With GFN1-xTB (tight binding), we obtain for an atomically thin sheet of Se2Zr (remark: without LO-TO splitting) a highest-frequency Γ mode without LO–TO splitting of 208 cm-1.

Calculations on N4Nb3Ta (P-6m2) (+1.5% [0001] uniaxial strain, lateral dimensions fixed) with PBEsol yield a mean nearest-neighbor separation of 2.220 Å, a minimum first-shell coordination distance d_min of N of 2.215 Å and a d_max from N to its first coordination shell of 2.238 Å.

With LDA, we obtain for CdCl2-type I2Ni (R-3m) a maximum local spin moment of 0.999 μ_B. In the lab, I2Ni (R-3m) shows an ordered moment of 1.6 μB (for Ni, at 4.2 K).

With PBE+D3(BJ), we obtain for AlGaN2 (Amm2) a cell volume per atom of 12.5 Å³/atom.